First-principles data

Crystal & Space group & Case & Functional & Remark & Result & lab value \\
\hline
Mg$_2$CdZnO$_4$ & Pm, No. 6 & - & MACE-MPA-0 (machine-learned potential) & - & formation enthalpy -2.04 eV atom⁻¹ & - \\
Ba5V4O15 & P-3m1 & - & PBE+U & - & formation enthalpy -2.86 eV atom⁻¹ & - \\
CuBiBr$_4$ & Cmmm, No. 65 & - & DFT (PBE) & - & crystal density 5.094 g cm⁻³; mean nearest-neighbour (NN) spacing 2.746 angstrom; lattice constant a 9.150 angstrom; Br-site bond distance averaged over the first neighbor shell 2.753 angstrom & - \\
GeSn3O8 & Cmmm & - & MACE-MPA-0 (machine-learned potential) & - & mean atomic volume 11.8 A^3/atom & - \\
InGaN$_2$ & P3m1, No. 156 & (0001) plane strained biaxially by +1% & DFT (PBEsol) & without LO-TO splitting & top zone-centre optical mode 636 cm^-1 & - \\
CaPbTi$_2$O$_6$ & P4/mmm, No. 123 & - & DFT (PBE) & - & mean atomic volume 12.1 A^3/atom & - \\
WNI & - & sheet, constrained to the WNBr lattice & MS2 & - & electronic density of states near the Fermi level (within about 0.2 eV) 0.432 states/eV per atom & - \\
MgTi2O4 & Fd-3m & at 2.5 GPa & GFN1-xTB (tight binding) & - & mean atomic volume 9.1 A^3/atom & - \\
HgZnSeTe & R3m, No. 160 & - & Stillinger-Weber (force field) & - & bulk modulus B$_0$ 55 GPa & - \\
rock-salt scandium nitride & - & - & DFT (PBE) & - & mean atomic volume 11.5 A^3/atom & volume = 10.94 Å³/atom (diffraction) \\
HfNb & P21/m & - & PET-OMat-S (machine-learned potential) & - & Voigt–Reuss–Hill shear modulus 28.09 GPa; isotropic Young's modulus in the Voigt–Reuss–Hill (VRH) scheme 78.02 GPa; ν (Hill average) 0.389; isotropic aggregate V$_P$ 3.720 km/s; polycrystalline transverse sound velocity 1.588 km/s; θ$_D$ from elastic constants 196.1 K & - \\
fluorite-type mercuric fluoride & - & - & r2SCAN+D4 & - & mean atomic volume 14.1 A^3/atom & volume = 14.17 Å³/atom (diffraction) \\